formula; space group; system; theory; result; experiment
Pd3In; Pm-3m, cubic; -; GGA-PBE; formation energy -0.43 eV/atom; Pd3In (I4/mmm): formation enthalpy -0.5509 eV/atom (powder, 320 K, liquid-tin solution calorimetry)
Zr2NiAl3; R-3m; -; r²SCAN; formation energy -0.63 eV/atom; -
Cs4IBr3; Pm-3m, cubic; -; rev-vdW-DF2; formation energy -1.76 eV/atom; -
BaThTi2O6; Pmc21; double counting: following, kelvin: 600; PBEsol+DMFT at 600 K; magnetic ions' share of the states at the poorer edge of the gap by DMFT, taken as 0 if there is no gap or a wide band sets it 0.0 %; -